Computed values

Q: What does r2SCAN meta-GGA give for Cu11Au7Si2 (P1)?
A: The V/N is 13.8 A^3/atom.

Task: estimate the r2SCAN meta-GGA result for Mg3AsN (I4/mcm).
Answer: V/N 14.8 A^3/atom

Task: estimate the r2SCAN meta-GGA result for the yttrium nickel germanide Y<sub>3</sub>Ni<sub>8</sub>Ge<sub>8</sub> (I4/mmm, tetragonal).
Answer: V/N 15.1 A^3/atom

Task: estimate the r2SCAN meta-GGA result for AgTaO3 (Pnma).
Answer: V/N 12.1 A^3/atom
In experiments on AgTaO3 (R3c), the volume is 12.10 Å³/atom (diffraction).

Task: estimate the r2SCAN meta-GGA result for Li3Ru2IrAl6 (P-3m1).
Answer: V/N 13.5 A^3/atom

Task: estimate the HSE06 hybrid DFT result for B<sub>2</sub>O<sub>4</sub>V (C2/c, monoclinic).
Answer: V/N 8.0 A^3/atom

Task: estimate the r2SCAN meta-GGA result for AgGaO2 (Pna21).
Answer: V/N 13.6 A^3/atom
Measurements on it find a volume of 13.59 Å³/atom (293 K, diffraction).

Q: What does r²SCAN+rVV10 give for the tantalum selenide Ta<sub>4</sub>Se<sub>9</sub> (Cmcm, orthorhombic)?
A: The V/N is 23.1 A^3/atom.

Q: What does r2SCAN meta-GGA give for MAX-phase Cr<sub>2</sub>GaN?
A: The V/N is 11.6 A^3/atom.

Task: estimate the r²SCAN+D4 result for AuBiClTe<sub>3</sub> (P-3m1, trigonal).
Answer: V/N 30.1 A^3/atom

Task: estimate the HSE06+D3 result for As<sub>2</sub>Ba<sub>3</sub>CaF<sub>2</sub> (P2<sub>1</sub>, monoclinic).
Answer: V/N 26.6 A^3/atom

Q: What does r2SCAN meta-GGA give for the tungsten phosphide W<sub>2</sub>P (P2<sub>1</sub>/m, monoclinic)?
A: The V/N is 14.8 A^3/atom.

Task: estimate the r²SCANh result for CuMg23W7ReO48 (P1).
Answer: V/N 10.1 A^3/atom

Q: What does r2SCAN meta-GGA give for Hf<sub>6</sub>Co<sub>16</sub>Ga<sub>7</sub> intermetallic (Fm-3m, cubic)?
A: The V/N is 13.4 A^3/atom.

Task: estimate the r2SCAN meta-GGA result for Pt<sub>2</sub>TiAl intermetallic (P6<sub>3</sub>/mmc, hexagonal).
Answer: V/N 15.9 A^3/atom

Q: What does HSE06 hybrid DFT give for the indium gallium telluride InGaTe<sub>3</sub> (Cc, monoclinic)?
A: The V/N is 34.9 A^3/atom.

Q: What does r2SCAN meta-GGA give for the magnesium osmium oxide Mg<sub>3</sub>Os<sub>2</sub>O<sub>8</sub> (C2/m, monoclinic)?
A: The V/N is 11.0 A^3/atom.

Task: estimate the r2SCAN meta-GGA result for CdFO<sub>4</sub>TiY (Pnma, orthorhombic).
Answer: V/N 13.7 A^3/atom

Q: What does r2SCAN meta-GGA give for h-BN-type ZnO (P63/mmc)?
A: The V/N is 11.3 A^3/atom.
When ZnO (P63mc) is measured, the volume is 11.90 Å³/atom (293 K, diffraction).

Q: What does HSE06 hybrid DFT give for the barium strontium uranium oxide Ba<sub>2</sub>SrUO<sub>6</sub> (Fm-3m, cubic)?
A: The V/N is 17.6 A^3/atom.

Q: What does r²SCAN+rVV10 give for CCsPr<sub>3</sub>Te<sub>3</sub> (P6<sub>3</sub>/m, hexagonal)?
A: The V/N is 34.7 A^3/atom.

Task: estimate the r2SCAN meta-GGA result for the tantalum arsenide Ta<sub>2</sub>As (P4/nmm, tetragonal).
Answer: V/N 17.8 A^3/atom

Task: estimate the r2SCAN meta-GGA result for Mg2NiIr5B2 (P4/mbm).
Answer: V/N 12.6 A^3/atom

Q: What does r2SCAN meta-GGA give for Mg<sub>5</sub>Al<sub>3</sub> intermetallic (P6<sub>3</sub>/mcm, hexagonal)?
A: The V/N is 20.6 A^3/atom.

Task: estimate the r2SCAN meta-GGA result for AsNbO<sub>5</sub> (Cc, monoclinic).
Answer: V/N 13.7 A^3/atom

Q: What does r²SCAN+D4 give for Al<sub>2</sub>BiF<sub>3</sub>O<sub>3</sub> (P31m, trigonal)?
A: The V/N is 12.3 A^3/atom.

Q: What does r2SCAN meta-GGA give for the sodium calcium niobium oxide NaCa<sub>5</sub>Nb<sub>6</sub>O<sub>19</sub> (P2<sub>1</sub>, monoclinic)?
A: The V/N is 13.0 A^3/atom.

Q: What does r2SCAN meta-GGA give for Ru₂Si₂Tb (I4/mmm, No. 139)?
A: The V/N is 16.6 A^3/atom.
When Ru2Si2Tb (I4/mmm) is measured, the volume is 16.53 Å³/atom (diffraction).

Task: estimate the DFT (PBEsol) result for the potassium platinum cadmium boride KPt<sub>4</sub>CdB<sub>2</sub> (I-42m, tetragonal).
Answer: V/N 19.7 A^3/atom

Task: estimate the r2SCAN meta-GGA result for CdCu<sub>4</sub>Ge<sub>2</sub>O<sub>8</sub>Zn (P1, triclinic).
Answer: V/N 12.1 A^3/atom

Q: What does r²SCAN+U give for the yttrium copper tantalum oxide Y<sub>7</sub>Cu<sub>16</sub>TaO<sub>32</sub> (P2, monoclinic)?
A: The V/N is 10.7 A^3/atom.

Q: What does r2SCAN meta-GGA give for YFe4Pt2 (P42/mnm)?
A: The V/N is 16.0 A^3/atom.